We ran GAM on Ba2Sr2Ca4Si3Ge [I4mm] and found that its calculated energy band gap is 0.00 eV. When Lu2S2Te [Immm] is calculated with LC-ωPBE, the calculated energy band gap is 6.91 eV. We ran r²SCAN on CaMgPt2Al [I-4m2] and found that its calculated energy band gap is 0.00 eV. When V2Nb2CN3 [Pmm2] is calculated with SCAN, the calculated energy band gap is 0.00 eV. As measured, Al2Te3 (phase not stated) has a band gap of 2.4 eV. When Al2Te3 (aluminum telluride) [Cm] is calculated with GW (G0W0@HSE06), the calculated energy band gap is 1.78 eV. When SrIn2PbCl6 [R3] (on the lattice of CaIn2PbCl6) is calculated with DD-r²SCANH, the calculated energy band gap is 4.99 eV. When Ca2MgN2 [C2/m] ((001) in-plane biaxial strain of +1%, no out-of-plane cell relaxation) is calculated with r²SCANh, the calculated energy band gap is 1.17 eV. When NaTlTe2 [P-4m2] (lattice fixed to that of NaInTe2) is calculated with r²SCAN, the calculated energy band gap is 0.36 eV. We ran HSE06 on SnZn3TeSe3 [Pm] and found that its calculated energy band gap is 1.48 eV. In the lab, unstrained BeO (wurtzite, P63mc) shows a band gap of 10.6 eV. When BeO [P42/mnm] (+0.5% uniaxial strain along [001]) is calculated with r²SCAN0, the calculated energy band gap is 10.32 eV. When PtPbBiO6 [P312] is calculated with r²SCAN, the calculated energy band gap is 0.00 eV. When Hg2SSe [R3m] (lattice fixed to that of Cd2SSe) is calculated with LAK, the calculated energy band gap is 0.00 eV. When CdHgZn2Se4 [Cm] (uniaxial [100] strain of +2%) is calculated with HSE06, the calculated energy band gap is 1.23 eV. We ran HSE06 on YLi4Ag [F-43m] and found that its calculated energy band gap is 0.00 eV. We ran HSE12s on Hf2MnAu [P4/mmm] and found that its calculated energy band gap is 0.00 eV. We ran HISS+SOC on alpha-VIr [Cmmm] and found that its calculated energy band gap is 0.00 eV. We ran N12-SX on CsKLiSb [R3m] and found that its calculated energy band gap is 0.59 eV. When Cs2ZnF4 [I4/mmm] is calculated with HSE06, the calculated energy band gap is 6.84 eV. When Si4Ge2SnC [Cm] is calculated with SCAN+rVV10, the calculated energy band gap is 0.00 eV. When scheelite calcium tungstate is calculated with r²SCANh, the calculated energy band gap is 5.41 eV. We ran optB86b-vdW on Rb2AuCl [Cmcm] (+1.2% uniaxial strain along [010]) and found that its calculated energy band gap is 0.53 eV. We ran DSH on NaLi3Be2S4 [Cm] (at 4 GPa) and found that its calculated energy band gap is 5.99 eV. We ran PBEsol+DMFT on MnFe2In [Fm-3m] (remark: not the ground state) and found that its calculated energy band gap is 0.00 eV. When TiVCSi [Pmm2] is calculated with LDA, the calculated energy band gap is 0.00 eV.